Calculated properties

[HSE] lanthanum arsenate [I4_1/amd]: calculated E_g = 6.1 eV
[WC] CuO4Sr2 [I4/mmm]: calculated E_g = 0.0 eV
[SCAN0] CdN12Zn [P1]: calculated E_g = 5.3 eV
[r²SCAN] Cd4MgSeTe4 [Imm2]: calculated E_g = 1.3 eV
[PBE0] Bi2Ca4O [I4/mmm], +2.25% shear strain between [001] and [110]: calculated E_g = 2.1 eV
[HSE12s] EuGe2Ir [R-3m] (remark: doubtful: it relaxed to a cell whose proportions differ from the given one's by over 8%): calculated E_g = 0.0 eV
[DFT-LDA] MgS2Se2Zn3 [R3m], +1% uniaxial strain along [0001], other dimensions held: calculated E_g = 1.2 eV
[HSE] NbNi [P4/nmm]: calculated E_g = 0.0 eV
[HSE] CrB-type NbB [Cmcm], +3% biaxial strain in the (010) plane: calculated E_g = 0.0 eV [experimental value: unstrained NbB (Cmcm): band gap 0 eV (a metal, no gap)]
[HSE] RhRu [P4/nmm]: calculated E_g = 0.0 eV
[vdW-DF2] CoFeGaTi [F-43m]: calculated E_g = 0.0 eV
[DD-RSH-CAM] CdLuNO [Pmma], on the lattice of MgLuNO: calculated E_g = 2.4 eV
[GW (G0W0 from r2SCAN)] Si2Sn [I-4m2], +2% biaxial strain in the (001) plane, other dimensions held: calculated E_g = 0.8 eV
[GFN1-xTB (tight binding)] r-boron nitride [R3m]: calculated E_g = 4.0 eV [experimental value: optical gap 5.95 eV (3-layer polytype, 8 K, micro-photoluminescence)]
[r2SCAN+D3(BJ)-ATM] Rb2PdF3Cl [Amm2]: calculated E_g = 1.9 eV
[MS-PBEl] platinum disulfide [P6_3mc]: calculated E_g = 1.1 eV [experimental value: PtS2 (P-3m1): band gap 0.95 eV (layer-type structure)]